Calculated properties

PET-OMat-S (machine-learned potential) predicts that MoC (P63/mmc) has a cell volume per atom of 10 Å³ per atom.
DFT (PBE) predicts that CsCl-type ruthenium monosilicide (ε_[110] = -3%, uniaxial) has a density of states within about 0.2 eV of the Fermi energy of 0.122 states/eV per atom, a strain energy per atom of 7.929 meV per atom and a uniaxial normal stress (compression negative) of -7.411 GPa.
PET-OMat-S (machine-learned potential) gives In4PAsSb2 (Pmm2) a cell volume per atom of 32 Å³ per atom.
DFT (PBEsol) gives Ga$_2$B$_2$N$_3$P (Amm2) a theoretical energy gap of 0.5 eV.
DFT (PBEsol) gives Nb$_3$AsP$_2$ (C2) a cell volume per atom of 16 Å³ per atom.
HSE06@PBE predicts that perovskite cadmium metastannate has a theoretical min. direct gap of 2.460 eV. Experiment gives CdSnO3 (Pnma) a band gap of 3.0 eV (powder).
r2SCAN meta-GGA predicts that 21R-SiC (R3m) (remark: doubtful: it includes the strain energy of another functional's geometry) has an E$_{form}$ of -0.4 eV per atom. As measured, SiC (cubic, beta, F-43m) has a formation enthalpy of -65.3 kJ/mol, or -0.338 eV/atom (298.15 K).
DFT (PBEsol) predicts that delafossite InAgO$_2$ (R$\bar{3}$m) (remark: doubtful: the gap is so narrow that the bands may be inverted) has an electron band mass of 0.30 m0.